First-principles data

As measured, CdSe (P63mc) has a volume of 28.05 Å³/atom (diffraction). At the r²SCAN level, CdSe (R3m, #160) shows an average volume per atom of 28.9 Å³/atom.

At the WC level, PbMg2S3 (P-3m1, #164) shows a calculated VBM–CBM gap of 1.19 eV.

According to r²SCAN, PbSi7C2Ge6 (Imm2, #44) (uniaxial [001] strain of +0.8%) has a lowest optical phonon frequency at Γ (imaginary shown as negative) of 35.32 cm-1.

According to MS-B86bl, Zr3Ir6FeCo2 (C2/m) (remark: not the ground state; doubtful: it includes the strain energy of another functional's geometry) has an energy relative to the composition-weighted average of ZrIr2Co and ZrIr2Fe in their P4/mmm forms of -6.182 meV/atom.

According to SevenNet-0 (machine-learned potential), AlAuSeS (P2, #3) has an arithmetic mean of the Voigt and Reuss shear moduli of 24.51 GPa, a VRH Young's modulus of 64.98 GPa, an ω_max(Γ) of the simulation cell of 355.5 cm-1, an energy relative to the composition-weighted average of AuAlS2 and AuAlSe2 in their P2/c forms of 7.519 meV/atom, a Voigt-Reuss-Hill Poisson ratio ν_VRH of 0.326 and a longitudinal acoustic velocity (polycrystalline average) of 3.782 km s⁻¹.

In the lab, InLa3O (perovskite, Pm-3m) at ambient pressure shows a band gap of 0 eV (a metal, no gap). At the MS-PBEl level, inverse perovskite InLa3O (pressurized to 1 GPa) shows a calculated VBM–CBM gap of 0.00 eV.

According to LDA, Mg3SrS4 (P4/mmm, #123) (remark: doubtful: it includes the strain energy of another functional's geometry) has an E_f of -1.65 eV per atom.

According to r2SCAN+D3(BJ)-ATM, MoNbSi4 (C2/m, #12) has an average volume per atom of 13.8 Å³/atom.

According to rVV10, β-GaS (uniaxially strained by +3% along [11-20], zero transverse strain) has a total energy per atom referenced to zero strain of 6.268 meV/atom and a σ (uniaxial, tension positive) of 2.904 GPa.

According to LDA, Mg3Ir2RhSi3 (P-62m) has an average volume per atom of 14.3 Å³/atom.

According to PBEsol+D4, c-BN has an ω_max(Γ) of the simulation cell of 1160 cm-1.

At the HISS level, Cu2CaP (I-4m2, #119) (remark: without LO-TO splitting) shows a maximum zone-center phonon frequency (no LO-TO splitting) of 355 cm-1.

According to PBEsol, AuPtRuV (Pmmm, #47) has a N(E) within ~0.4 eV of EF of 0.974 states/eV per atom, a spin polarisation in the vicinity of the Fermi level of 39.52 %, an ω_max(Γ) of the simulation cell of 240.3 cm-1 and a maximum site-projected spin moment of 0.858 μ_B.

According to HSE06, NbAlO4 (P2/c, #13) (remark: doubtful: it includes the strain energy of another functional's geometry) has a total-energy difference E − E_C2/m of 38.50 meV/atom.

According to SevenNet-0 (machine-learned potential), ZnTi2Si (P4/mmm, #123) has a bulk modulus B0 of 127 GPa.

According to N12, ordered Cd0.4Hg0.6Te (R3m, #160) ((0001) in-plane biaxial strain of -2%) has an average volume per atom of 34.2 Å³/atom.